Computed values

Q: What does r2SCAN+rVV10 give for Tl4La3NpS8 (R-3m, #166)?
A: The volume is 28.4 Å³/atom.

Q: What does r2SCAN+rVV10 give for PuSnCl5 (P21/m, #11)?
A: The volume is 27.3 Å³/atom.

Task: estimate the r2SCAN meta-GGA result for Cs2(O2)(OH) (Fmmm, #69).
Answer: volume 20.6 Å³/atom

Task: estimate the r2SCAN meta-GGA result for Hf3V3N (Fd-3m, #227).
Answer: volume 15.6 Å³/atom

Q: What does r2SCAN meta-GGA give for Er2AlSi2 (Immm, #71)?
A: The volume is 19.6 Å³/atom.
When it is measured, the volume is 19.56 Å³/atom (diffraction).

Q: What does r2SCAN meta-GGA give for VCr (Imma, #74)?
A: The volume is 12.6 Å³/atom.

Q: What does r2SCAN+rVV10 give for C9H14ClNO4 (P-1)?
A: The volume is 8.8 Å³/atom.
As measured, it has a volume of 9.43 Å³/atom (293 K, diffraction).

Q: What does r2SCAN+U give for CuNb2O6 (C2, #5)?
A: The volume is 11.1 Å³/atom.
In experiments on CuNb2O6 (Pbcn), the volume is 11.26 Å³/atom (diffraction).

Q: What does r2SCAN meta-GGA give for Mg3Pd2Ga (Fd-3m, #227)?
A: The volume is 17.3 Å³/atom.

Task: estimate the r2SCAN meta-GGA result for Y2ZnSi2 (C2/m).
Answer: volume 20.5 Å³/atom

Q: What does r2SCAN+U+rVV10 give for Cu2PtF6 (C2/c, #15)?
A: The volume is 12.3 Å³/atom.

Task: estimate the r2SCAN meta-GGA result for SrNiPdBi2 (P21/m, #11).
Answer: volume 23.9 Å³/atom

Q: What does r2SCAN+rVV10 give for NaCl-type HoPo?
A: The volume is 30.4 Å³/atom.
As measured, HoPo (Fm-3m) has a volume of 29.79 Å³/atom (diffraction).

Task: estimate the r2SCAN meta-GGA result for NbIrSi (P21/m, #11).
Answer: volume 14.8 Å³/atom
When NbIrSi (Pnma) is measured, the volume is 14.76 Å³/atom (diffraction).

Q: What does r2SCAN meta-GGA give for K3CuF6 (P-1, #2)?
A: The volume is 16.0 Å³/atom.

Q: What does r2SCAN+rVV10 give for C28H34N8O8S2 (P-1)?
A: The volume is 9.4 Å³/atom.

Q: What does r2SCAN meta-GGA give for La2IrGa (P21/m, #11)?
A: The volume is 26.3 Å³/atom.

Task: estimate the r2SCAN meta-GGA result for Ni2CuSn (Fm-3m).
Answer: volume 12.9 Å³/atom
In the lab, it shows a volume of 13.05 Å³/atom (diffraction).

Task: estimate the r2SCAN meta-GGA result for Sc11Mg9Co4 (Cmmm, #65).
Answer: volume 20.8 Å³/atom

Q: What does r2SCAN meta-GGA give for IrCuGa (P-6m2)?
A: The volume is 13.2 Å³/atom.

Task: estimate the r2SCAN meta-GGA result for UVN2 (Pnma, #62).
Answer: volume 11.6 Å³/atom
When UVN2 (Pnma) is measured, the volume is 11.57 Å³/atom (diffraction).

Q: What does r2SCAN+U+rVV10 give for RbCuBr3 (I4/mmm)?
A: The volume is 28.0 Å³/atom.

Q: What does r2SCAN meta-GGA give for Ti2Ni2RhIrGa2 (P-4m2, #115)?
A: The volume is 13.5 Å³/atom.

Q: What does r2SCAN+U+rVV10 give for TiH2I3 (P63/mmc, #194)?
A: The volume is 31.1 Å³/atom.

Q: What does r2SCAN+U give for CsLi2UBr6 (C2/c, #15)?
A: The volume is 39.5 Å³/atom.

Task: estimate the r2SCAN meta-GGA result for Sc4Co3Zn (P4/mmm).
Answer: volume 16.3 Å³/atom

Q: What does r2SCAN+U give for Eu3Mn2CmO8 (Amm2, #38)?
A: The volume is 13.0 Å³/atom.

Q: What does r2SCAN meta-GGA give for CaHf(AsO4)2 (I-4m2, #119)?
A: The volume is 12.2 Å³/atom.

Q: What does r2SCAN+rVV10 give for (NH4)2SO4 (Pna21, #33)?
A: The volume is 8.0 Å³/atom.
In experiments on it, the volume is 8.27 Å³/atom (180 K, diffraction).

Task: estimate the r2SCAN meta-GGA result for PmTb2HoN4 (P2/m, #10).
Answer: volume 15.2 Å³/atom

Q: What does r2SCAN+rVV10 give for Eu(SH)I (P63mc)?
A: The volume is 28.0 Å³/atom.

Q: What does r2SCAN meta-GGA give for Cu3AuAl2 (C2/m, #12)?
A: The volume is 13.5 Å³/atom.